Simulation summary

Q: What does PBEsol give for SrHgC2O6 in #148?
A: The me* is 0.86 mₑ.

Q: What does MACE-MPA-0 (machine-learned potential) give for HfVP in #189?
A: The elastic stiffness constant C44 is 133.7 GPa, the νH is 0.260, the aggregate compressional wave velocity VP is 5.913 km s⁻¹, the transverse wave speed cT in a polycrystalline solid is 3.369 km s⁻¹ and the Debye characteristic temperature from elastic data is 452.8 K.

Task: estimate the HSE06 result for dicobalt nitride (Co2N) in #58 (+3.6% shear strain between [010] and [100]).
Answer: computed Eg 0.00 eV

Task: estimate the HSE06 result for SrPd2SiSb in #107.
Answer: incompressibility 87 GPa

Q: What does rSCAN give for MgIrZn in #107 (remark: doubtful: it includes the strain energy of another functional's geometry)?
A: The enthalpy of formation is -0.32 eV/atom.

Task: estimate the PBEsol result for Fr4ZnP2 in #166.
Answer: wavenumber of the lowest-lying optical phonon at the Brillouin zone centre (negative if imaginary) 28.21 cm⁻¹

Task: estimate the LDA result for CdSn2As2 in #166 (+3% shear strain between [11-20] and [1-100]) (remark: without LO-TO splitting).
Answer: highest phonon wavenumber at q = 0 (without LO–TO splitting) 180 cm⁻¹

Task: estimate the LDA result for Sn4ZnSe5 in #79.
Answer: volume per atom 24.5 A^3/atom

Task: estimate the AM05 result for Sc2HfO2 in #71.
Answer: electronic density of states near the Fermi level (within about 0.2 eV) 0.575 states/eV per atom

Q: What does r²SCAN give for A15 V3Ir in Pm-3n (+3.6% biaxial strain in the (111) plane)?
A: The a-axis length is 4.823 Å, the theoretical density is 10.24 g/cm3, the average nearest-neighbor distance ⟨dNN⟩ is 2.471 Å, the minimum first-shell coordination distance d_min of V is 2.412 Å, the maximum first-shell bond length around vanadium is 3.016 Å and the strain along the (111) plane normal is -3.109 %.
In experiments on unstrained V3Ir (Cr3Si type, Pm-3n), a = 4.786 Å.

Task: estimate the LDA result for HfPb2 in #129.
Answer: electronic density of states near the Fermi level (within about 0.2 eV) 0.730 states/eV per atom

Task: estimate the TM result for Mg4Mn4Si3Ge in I4mm (+1.5% uniaxial strain along [110]) (remark: not the ground state; doubtful: the cell isn't fully relaxed).
Answer: electronic density of states near the Fermi level (within about 0.4 eV) 0.525 states/eV per atom, degree of spin polarisation around EF -18.97 %, largest on-site spin moment 2.117 μB, E_strain 1.442 meV atom⁻¹ and longitudinal stress in uniaxial tension (+) or compression (−) 1.872 GPa

Task: estimate the PET-OMAD-S (machine-learned potential) result for K2Na2SeTe in #99.
Answer: G_Hill 10.60 GPa, VRH Young's modulus 26.70 GPa, elastic stiffness constant C11 33.89 GPa, elastic stiffness constant C12 5.84 GPa, elastic stiffness constant C13 13.99 GPa and elastic stiffness constant C33 31.45 GPa

Q: What does PET-OMat-S (machine-learned potential) give for beryllium chloride (BeCl2) in #122?
A: The volume per atom is 22.1 A^3/atom.
In the lab, BeCl2 (Ibam) shows a volume of 22.58 Å³/atom (diffraction).

Task: estimate the MACE-MPA-0 (machine-learned potential) result for GaB2As3 in P3m1 (on the lattice of GaB2P3).
Answer: wavenumber of the lowest-lying optical phonon at the Brillouin zone centre (negative if imaginary) 65.30 cm⁻¹

Q: What does r²SCAN give for LuSi in Cmcm (on the lattice of HfSi)?
A: The electronic density of states near the Fermi level (within about 0.2 eV) is 0.518 states/eV per atom.

Q: What does PBEsol give for Y3AsS2 in #164 (on the lattice of Sc3AsS2)?
A: The electronic density of states near the Fermi level (within about 0.2 eV) is 0.309 states/eV per atom, the direction-averaged Drude plasma frequency is 5.548 eV, the Drude ħω_p (ab-plane component) is 5.805 eV, the intraband plasma frequency ωp (E ∥ c) is 4.995 eV, the direction-averaged ρλ is 13.77 10⁻¹⁶ Ω m² and the ab-plane ρ × λ is 12.45 10⁻¹⁶ Ω m².

Q: What does HSE06 give for Mg3CuGa3Ge2 in #189?
A: The electronic density of states near the Fermi level (within about 0.2 eV) is 0.247 states/eV per atom.

Q: What does HSE06 give for Sr2CdBi2 in #36 (on the lattice of Sr2CdSb2) (remark: without LO-TO splitting)?
A: The highest phonon wavenumber at q = 0 (without LO–TO splitting) is 151 cm⁻¹.

Q: What does rVV10 give for titanium ditelluride (TiTe2) in #8?
A: The a-axis length is 6.591 Å, the b-axis lattice constant is 3.806 Å, the c is 7.152 Å, the theoretical density is 5.894 g/cm3, the average nearest-neighbor distance ⟨dNN⟩ is 2.822 Å and the average distance between Te and its 3 nearest neighbours is 2.824 Å.
In experiments on TiTe2 (CdI2 type, P-3m1), the density is 6.26 g/cm³ (X-ray diffraction).

Q: What does MACE-MPA-0 (machine-learned potential) give for LaMn2Sb2 in #164?
A: The enthalpy of formation is -0.28 eV/atom.

Q: What does optB88-vdW give for Cu3Au-type Pt3Ni (+2.25% shear strain between [110] and [001])?
A: The electronic density of states near the Fermi level (within about 0.2 eV) is 1.674 states/eV per atom, the mean carrier speed at the Fermi energy is 2.780 10⁵ m/s, the largest on-site spin moment is 0.718 μB and the stress in shear is 2.141 GPa.

Task: estimate the r²SCAN result for Ag2GeSeTe in #11 (remark: without LO-TO splitting).
Answer: highest phonon wavenumber at q = 0 (without LO–TO splitting) 226 cm⁻¹

Task: estimate the MACE-MPA-0 (machine-learned potential) result for NbSnS4 in P2/m (remark: doubtful: it includes the strain energy of another functional's geometry).
Answer: enthalpy of mixing ΔH_mix from the P-3m1 end members SnS2 and NbS2 54.50 meV atom⁻¹